Computed values

normal spinel MgAl2O4, (111) biaxial strain, ε = -0.8% / DFT (r2SCAN) (remark: without LO-TO splitting) / top zone-centre optical mode: 786 1/cm; vs measured: unstrained MgAl2O4 (cubic spinel, Fd-3m): highest zone-centre phonon 768 cm⁻¹ (single crystal, confocal Raman)
BeZn2Se3 (Imm2, no. 44) / DFT (PBEsol) (remark: without LO-TO splitting) / top zone-centre optical mode: 492 1/cm; vs measured: BeZn2Se3 (alloy, F-43m): highest zone-centre phonon 466 cm⁻¹ (Raman backscattering)